Simulation summary

DFT (PBEsol) run on TaNbC (Fmmm) (remark: without LO-TO splitting) finished: ω_max(Γ) = 518 cm^-1
HSE06 hybrid DFT run on RbSrCaO6I (R3), 10 GPa finished: calculated energy band gap = 5.35 eV
DFT (PBEsol) run on KBaRu2O6 (Pmmm) finished: K0 = 180 GPa
PET-MAD-S 1.6 (machine-learned potential) run on cubic perovskite CsMgCl3 finished: formation energy from the elements = -2.27 eV per atom
HSE06 hybrid DFT run on NbWMo2 (P4/mmm) finished: density of states within about 0.2 eV of the Fermi energy = 0.373 states/eV per atom, mean magnitude of the group velocity on the Fermi surface = 7.936 10⁵ m/s, Voigt–Reuss–Hill shear modulus = 122.4 GPa, Hill Young's modulus EH = 319.4 GPa, elastic stiffness coefficient c11 = 427.4 GPa, elastic stiffness coefficient c12 = 235.1 GPa
r2SCAN meta-GGA run on Sc2PBi (P63/mmc), +1% biaxial strain in the (11-20) plane finished: density of states within about 0.2 eV of the Fermi energy = 0.457 states/eV per atom, E_strain = 1.910 meV/atom, average in-plane stress (tensile positive) = 1.227 GPa
SevenNet-l3i5 (machine-learned potential) run on Li3SbS4 (I-42m) finished: maximum zone-centre phonon frequency ω_max of the modelled cell = 380.0 cm^-1
PET-OMat-S (machine-learned potential) run on BaAgGe (P-6m2) finished: cell volume per atom = 29.6 Å³/atom
rSCAN run on VZn3 (Pm-3m) finished: density of states within about 0.2 eV of the Fermi energy = 0.457 states/eV per atom, mean magnitude of the group velocity on the Fermi surface = 3.918 10⁵ m/s
DFT (PBEsol) run on Au5Sn (R32) finished: cell volume per atom = 17.9 Å³/atom; vs measured: volume 17.88 Å³/atom (diffraction)
r2SCAN meta-GGA run on MgCaO2 (R-3m), at the lattice parameters of MgCdO2 (remark: without LO-TO splitting) finished: ω_max(Γ) = 546 cm^-1
EAM (force field) run on TaNi5 (P-62m), ε_[0001] = -3%, uniaxial (remark: without LO-TO splitting) finished: ω_max(Γ) = 327 cm^-1
DFT (PBEsol) run on ZrCo2Ge (Immm) finished: density of states within about 0.4 eV of the Fermi energy = 0.487 states/eV per atom, near-EF spin polarization = -2.64 %, maximum zone-centre phonon frequency ω_max of the modelled cell = 250.7 cm^-1, maximum local spin moment = 1.040 Bohr magnetons
rVV10 run on SiHF3 (Cmc21), 6 GPa finished: cell volume per atom = 10.6 Å³/atom
r2SCAN meta-GGA run on layered LiNbO2, biaxial ε∥ = +0.8%, (11-20) plane finished: calculated energy band gap = 1.75 eV
r2SCAN+rVV10 run on Sr4Te3 (R-3m), 1 GPa finished: cell volume per atom = 39.4 Å³/atom